| crystal | space group | case | functional | theoretical band gap Eg [eV] | expt. |
|---|---|---|---|---|---|
| BaLiAs | P63/mmc | - | GW (G0W0@PBE) | 1.34 | - |
| T2-Al2MgC2 | P-3m1 | -3% strain along the [11-20] axis, no transverse cell relaxation | HSE06@PBE | 2.49 | - |
| Cu2O (red copper oxide) | Pn-3m | +1% (001) biaxial strain | GW (G0W0@PBE) | 1.07 | unstrained Cu2O (Pn-3m): band gap 2.17 eV (300 K, direct) |
| Be2C | Fm-3m | +0.8% biaxial strain in the (001) plane | GW (G0W0@PBE) | 1.84 | - |
| rock-salt calcium monosulfide | Fm-3m | -1.5% (001) biaxial strain | PBE0 | 4.20 | unstrained CaS (Fm-3m): band gap 4.41 eV |
| W3Cu | Pm-3m | - | r²SCAN | 0.00 | - |
| NaCl-type sodium iodide | - | - | LDA | 3.64 | optical gap 5.6 eV (lowest absorption peak) |
| Os (osmium) | P63/mmc | -1.6% (0001) biaxial strain | PBEsol | 0.00 | unstrained Os (P63/mmc): band gap 0 eV (a metal, no gap) |
| rock-salt NaCl | Fm-3m | uniaxial [110] strain of +1.6% | GW (G0W0@PBE) | 7.99 | unstrained NaCl (Fm-3m): band gap 8.9 eV |
| zinc-blende InP | F-43m | - | HSE06 | 1.46 | band gap 1.35 eV (300 K) |
| cubic perovskite cesium cadmium tribromide | Pm-3m | - | PBE+D3(BJ)+SOC | 0.66 | CsCdBr3 (P63/mmc): optical gap 4.1 eV (experimental value quoted from earlier work) |
| wurtzite SiGe | - | (0001) in-plane biaxial strain of +3.6%, no out-of-plane cell relaxation | PBEsol | 0.00 | Si0.5Ge0.5 (alloy, amorphous): optical gap 1.43 eV (film, hydrogenated a-Si,Ge:H, about 50 at.% Ge, magnetron sputtered, Tauc plot) |
| wurtzite ZnO | P63mc | - | PBE | 0.82 | band gap 3.37 eV (wurtzite, bulk) |
| wurtzite indium mononitride | P63mc | -0.8% (0001) biaxial strain | PBEsol | 0.00 | unstrained InN (P63mc): band gap 0.7 eV (300 K, direct) |
| cubic zinc telluride | - | - | r²SCAN | 1.85 | band gap 2.2 eV (approximate) |
| beta-brass (CuZn) | Pm-3m | - | revTPSS | 0.00 | band gap 0 eV (metallic, no gap) |